When Co2GaRu in No. 225 is calculated with TPSS, the total magnetic moment per atom is 1.09 μB per atom. We ran r²SCAN on MoFe5 in C2/m (on the lattice of MoCr5) (remark: doubtful) and found that its total magnetic moment per atom is 1.87 μB per atom. We ran r²SCAN on Ni4W in No. 139 (on the lattice of WRh4) and found that its total magnetic moment per atom is 0.58 μB per atom. When CrNbO6Sr2 in No. 12 (+1% uniaxial strain along [010]) is calculated with BEEF-vdW (remark: not the ground state), the total magnetic moment per atom is 0.30 μB per atom. When GaMn in No. 63 is calculated with DFT-LDA, the total magnetic moment per atom is 1.26 μB per atom. When ZnCrF6 in R-3 (+2.4% uniaxial strain along [0001], other dimensions held) is calculated with HSE, the total magnetic moment per atom is 0.25 μB per atom. When Ba2CrNbO5S in No. 107 is calculated with WC (remark: not the ground state), the total magnetic moment per atom is 0.30 μB per atom. We ran r2SCAN+rVV10 on BiMn2O6Y in No. 146 and found that its total magnetic moment per atom is 0.80 μB per atom. We ran r2SCAN+rVV10 on Al3Co4W in No. 139 (on the lattice of WRu4Al3) and found that its total magnetic moment per atom is 0.40 μB per atom. When PtV in No. 221 is calculated with GGA-PBEsol, the total magnetic moment per atom is 0.97 μB per atom. When CaCrMnP2 in No. 119 is calculated with r2SCAN+SOC, the total magnetic moment per atom is 0.73 μB per atom. When Ni5As in Cmmm is calculated with HSE, the total magnetic moment per atom is 0.70 μB per atom. Measurements on Mn2IrSn (inverse tetragonal Heusler, I-4m2) find a saturation moment per atom of 0.375 μB (1.8 K, SQUID magnetometry). When Mn2IrSn in F-43m is calculated with HSE (remark: not the ground state), the total magnetic moment per atom is 2.25 μB per atom. We ran SCAN+rVV10 on MnPt5 in No. 65 (+2% biaxial strain in the (010) plane) and found that its total magnetic moment per atom is 0.86 μB per atom. When F6RhSr in No. 148 (on the lattice of CaRhF6) is calculated with N12, the total magnetic moment per atom is 0.12 μB per atom. We ran PBEsol+SOC on CoNiAgIr in Pmm2 and found that its total magnetic moment per atom is 0.69 μB per atom. We ran GGA-PBEsol on Al2F4V in No. 139 (on the lattice of VTl2F4) and found that its total magnetic moment per atom is 0.30 μB per atom. When FeRhSi2 in No. 123 is calculated with HSE, the total magnetic moment per atom is 0.37 μB per atom. We ran r²SCAN on HfN3RuV in No. 44 (on the lattice of HfTiVN3) and found that its total magnetic moment per atom is 0.33 μB per atom. When FeNi7 in No. 225 (on the lattice of FePd7) is calculated with r²SCAN, the total magnetic moment per atom is 1.13 μB per atom. We ran HSE on Co2SrZr in No. 123 and found that its total magnetic moment per atom is 0.54 μB per atom. When Al3Cl4O4V in No. 42 (on the lattice of Sc3VO4Cl4) is calculated with r2SCAN0, the total magnetic moment per atom is 0.17 μB per atom. We ran optB86b-vdW+U on FeMnSi2Y in No. 119 and found that its total magnetic moment per atom is 0.55 μB per atom. We ran BEEF-vdW on ClCoF in No. 11 and found that its total magnetic moment per atom is 1.00 μB per atom. When AlFeMn2 in No. 216 is calculated with MS-B86bl, the total magnetic moment per atom is 1.66 μB per atom. When V3S2Se4 in P-3m1 (on the lattice of Sn3S2Se4) is calculated with optB88-vdW, the total magnetic moment per atom is 0.38 μB per atom. We ran v2-sregTM on Sr2Fe2OS2Cl2 in I4/mmm (+1% uniaxial strain along [001]) and found that its total magnetic moment per atom is 0.89 μB per atom. We ran LDA (VWN) on AlCr2Fe in No. 47 and found that its total magnetic moment per atom is 0.00 μB per atom. When MoCo5RhGa in Pmmm is calculated with DFT-LDA, the total magnetic moment per atom is 0.00 μB per atom. We ran HISS on MnCr2Se4 in P-1 (-3% biaxial strain in the (001) plane, other dimensions held) (remark: doubtful) and found that its total magnetic moment per atom is 0.00 μB per atom. When Cs2F6LiMo in No. 225 is calculated with HSE, the total magnetic moment per atom is 0.30 μB per atom. When S8TaV2W in No. 25 (+1.6% biaxial strain in the (010) plane) is calculated with HSEsol, the total magnetic moment per atom is 0.24 μB per atom.